HSE06 hybrid DFT gives C₁₆H₁₃NO₂S (space group Cc, monoclinic) a calculated bandgap of 3.12 eV.
HSE06 hybrid DFT predicts that Mg₂Al₂Se₄S (space group P-3m1, trigonal) has a calculated bandgap of 2.40 eV.
r2SCAN+rVV10 gives C₁₈H₁₅Cl₃PSb (space group P-1, triclinic) a calculated bandgap of 3.07 eV.
HSE06 hybrid DFT gives RbEuGeS4 (space group P21) a calculated bandgap of 0.84 eV.
HSE06 hybrid DFT predicts that RbLaSiS₄ (space group Pnma, orthorhombic) has a calculated bandgap of 3.68 eV.
HSE06 hybrid DFT gives Ba3Hf2Se7 (space group Cmmm) a calculated bandgap of 0.93 eV.
HSE06 hybrid DFT gives potassium strontium ruthenium oxide (KSr₂RuO₅) (space group Immm, orthorhombic) a calculated bandgap of 2.68 eV.
HSE06 hybrid DFT predicts that C₁₂H₁₇NS (space group P2₁, monoclinic) has a calculated bandgap of 4.45 eV.
HSE06 hybrid DFT predicts that rubidium thallium tungsten oxide (RbTlW₂O₈) (space group P-3m1, trigonal) has a calculated bandgap of 4.85 eV.
HSE06 hybrid DFT gives barium lanthanum osmium oxide (Ba₂LaOsO₆) (space group Fm-3m, cubic) a calculated bandgap of 1.95 eV.
HSE06 hybrid DFT predicts that strontium lanthanum gallium sulfide (SrLaGaS₄) (space group P2₁/m, monoclinic) has a calculated bandgap of 2.41 eV.
HSE06 hybrid DFT predicts that actinium scandium ruthenium oxide (AcScRuO₆) (space group P312, trigonal) has a calculated bandgap of 0.46 eV.
HSE06 hybrid DFT gives C10H14NO5P (space group P21) a calculated bandgap of 4.63 eV.
HSE06 hybrid DFT gives cubic double perovskite Sr₂MgTeO₆ a calculated bandgap of 4.49 eV.
HSE06 hybrid DFT gives PdIr2S4 (space group Pnma) a calculated bandgap of 1.22 eV.
r2SCAN+U gives cesium uranium neptunium oxide (CsUNpO₆) (space group Imma, orthorhombic) a calculated bandgap of 1.51 eV.
HSE06 hybrid DFT predicts that LiYbW2O8 (space group P2/c) has a calculated bandgap of 4.63 eV.
HSE06 hybrid DFT gives scandium telluride (Sc₂Te) (space group C2/m, monoclinic) a calculated bandgap of 0.00 eV.
HSE06 hybrid DFT gives CoSnO3 (space group R3c) a calculated bandgap of 2.31 eV.
HSE06 hybrid DFT predicts that K₂CoSiO₄ (space group Pca2₁, orthorhombic) has a calculated bandgap of 4.42 eV.
As measured, CsCuHfS3 (Cmcm) has a band gap of 1.7 eV (powder, diffuse reflectance). HSE06 hybrid DFT predicts that cesium copper hafnium sulfide (CsCuHfS₃) (space group Cmcm, orthorhombic) has a calculated bandgap of 1.67 eV.
r2SCAN meta-GGA predicts that the Ni-Ir-Zn compound Ni₃IrZn₄ (space group Pmmm, orthorhombic) has a calculated bandgap of 0.00 eV.
r2SCAN+rVV10 gives HgGa₂Se₃S (space group P1, triclinic) a calculated bandgap of 1.53 eV.
HSE06 hybrid DFT gives lithium silver manganese oxide (LiAg₃Mn₂O₆) (space group C2/m, monoclinic) a calculated bandgap of 2.03 eV.